Within r2SCAN, SrMg2N2 (space group P-3m1) (-0.8% biaxial strain in the (0001) plane) is found to have a volume of 14.2 Å³/atom.

Within GFN1-xTB (tight binding), wurtzite SiC (+1.6% biaxial strain in the (0001) plane) is found to have a volume of 11.6 Å³/atom. As measured, unstrained SiC (P63mc) has a volume of 10.34 Å³/atom (diffraction).

Within PET-OMat-S+D3(BJ) (machine-learned potential), MgO (space group Fm-3m) (at 3 GPa) is found to have a volume of 9.2 Å³/atom. When MgO (Fm-3m) at ambient pressure is measured, the volume is 9.34 Å³/atom (300 K, diffraction).

Within PET-OMAD-S (machine-learned potential), Be₂C (space group Fm-3m) is found to have a volume of 6.7 Å³/atom. Measurements on Be2C (Fm-3m) find a volume of 6.77 Å³/atom (diffraction).

Within PBEsol+D3(BJ), LiF (space group Fm-3m) is found to have a volume of 8.0 Å³/atom. In the lab, it shows a volume of 8.17 Å³/atom (diffraction).

Within AM05, rhombohedral Al4C3 (space group R-3m) is found to have a volume of 11.5 Å³/atom. When it is measured, the volume is 11.42 Å³/atom (diffraction).

1T-LiTiS₂ (space group P-3m1) was studied in r2SCAN, where its volume equals 15.9 Å³/atom. Experiment gives it a volume of 16.03 Å³/atom (diffraction).

Within PBEsol, Ta₂AsP (space group Pc) is found to have a volume of 16.3 Å³/atom.